ordered SrAgAs0.5Sb0.5 (space group P-6m2) was studied in DFT (PBEsol), where its volume equals 25.8 Å³/atom.
Within CHGNet 0.3.0 (machine-learned potential), CuFeSr2O6 (space group Fm-3m) (+2.4% strain applied along the [111] axis) is found to have a volume of 11.9 Å³/atom.
ordered W0.375Mo0.625 (space group C2/m) was studied in DFT (PBEsol), where its volume equals 15.4 Å³/atom.
Within optB88-vdW, W3TaS8 (space group P-6m2) is found to have a volume of 18.8 Å³/atom.
Ti2PdAu (space group Pmm2) (+1.5% uniaxial strain along [001]) was studied in DFT (PBEsol), where its volume equals 15.7 Å³/atom.
Within DFT (PBEsol), ScRh6C2Se2 (space group Pm) (+1% biaxial strain in the (010) plane) is found to have a volume of 14.1 Å³/atom.
In2AgVP7 (space group P2_1/m) was studied in DFT (PBE), where its volume equals 20.9 Å³/atom.
Within DFT (PBE), WTi (space group Pm-3m) is found to have a volume of 16.1 Å³/atom.
ReMoS2Se2 (space group P3m1) was studied in vdW-DF-C09, where its volume equals 18.5 Å³/atom.
In the lab, unstrained In6Se7 (P21) shows a volume of 25.55 Å³/atom (diffraction). Within DFT (r2SCAN), In6Se7 (space group P21/m) (-0.8% uniaxial strain along [010]) is found to have a volume of 26.3 Å³/atom.
Experimentally, SnCu3 (Cmcm) at ambient pressure has a volume of 14.28 Å³/atom (293 K, diffraction). Within PET-OMat-S (machine-learned potential), SnCu3 (space group P6_3/mmc) (under 3 GPa) is found to have a volume of 14.1 Å³/atom.
NbTaC (space group P-3m1) was studied in DFT (LDA), where its volume equals 13.4 Å³/atom.
Within GFN1-xTB (tight binding), Ti4NbN5 (space group R-3m) is found to have a volume of 8.6 Å³/atom.
Within DFT (PBE), LuAlLa2O6 (space group Pm) (+1.6% (001) biaxial strain) is found to have a volume of 16.6 Å³/atom.
SnHfO4 (space group P4/mmm) was studied in PET-OMat-S (machine-learned potential), where its volume equals 11.1 Å³/atom.
Within DFT (PBE), ordered Sn0.25Si0.25Ge0.5 (space group R3m) is found to have a volume of 25.8 Å³/atom.
ordered WS0.5Se1.5 (space group P3m1) was studied in GFN1-xTB (tight binding), where its volume equals 18.3 Å³/atom.
Within BLYP, Sn2Pd2TaSc (space group R3m) is found to have a volume of 22.0 Å³/atom.
In experiments on unstrained NiFe (P4/mmm), the volume is 11.49 Å³/atom (diffraction). Within SevenNet-0 (machine-learned potential), NiFe (space group R-3m) (+1.5% biaxial strain in the (0001) plane) is found to have a volume of 11.5 Å³/atom.
When unstrained BaAg2SnS4 (I222) is measured, the volume is 24.78 Å³/atom (diffraction). Within SevenNet-l3i5 (machine-learned potential), BaAg2SnS4 (space group I222) (+0.5% biaxial strain in the (001) plane) is found to have a volume of 26.3 Å³/atom.
When unstrained RuAl (Pm-3m) is measured, the volume is 13.39 Å³/atom (diffraction). Within DFT (LDA), B2 RuAl (space group Pm-3m) (-2% strain applied along the [111] axis) is found to have a volume of 12.8 Å³/atom.
Within r2SCAN+rVV10, ordered In0.5Ga0.5S (space group P6_3mc) is found to have a volume of 23.9 Å³/atom.
Measurements on unstrained SnRh (P213) find a volume of 16.92 Å³/atom (diffraction). Within DFT (PBEsol), FeSi-type SnRh (-1% strain applied along the [110] axis) (remark: doubtful: the pseudopotential, basis or grid may have caused an error) is found to have a volume of 17.8 Å³/atom.
GeSi2O6 (space group C222) (+3% strain applied along the [010] axis) was studied in PET-MAD-S 1.6+D3(BJ) (machine-learned potential), where its volume equals 14.6 Å³/atom.
Within PBE+D3(BJ), VInP2Br2 (space group P-6m2) is found to have a volume of 22.8 Å³/atom.
In the lab, unstrained Ni7La2 (P63/mmc) shows a volume of 15.12 Å³/atom (diffraction). 3R-Ni7La2 (-2% (0001) biaxial strain) was studied in DFT (PBEsol), where its volume equals 14.0 Å³/atom.
Al2Sc5P7 (space group C2/m) (+1% (010) biaxial strain) was studied in DFT (r2SCAN), where its volume equals 18.5 Å³/atom.
Within MACE-MPA-0 (machine-learned potential), ordered Ge0.125Si0.875 (space group C2/m) (-1.5% (010) biaxial strain) is found to have a volume of 20.3 Å³/atom.
Within r2SCAN+rVV10, NbVCB (space group R3m) (+2% strain applied along the [0001] axis) is found to have a volume of 10.6 Å³/atom.
Within DFT (r2SCAN), HfTaC (space group P3m1) is found to have a volume of 14.9 Å³/atom.
Experimentally, CuS (P63/mmc) has a volume of 17.01 Å³/atom (diffraction). covellite CuS (space group P6_3/mmc) was studied in DFT (LDA), where its volume equals 15.9 Å³/atom.
Within DFT (PBEsol), ordered Ga0.5Al0.5P (space group P3m1) is found to have a volume of 20.3 Å³/atom.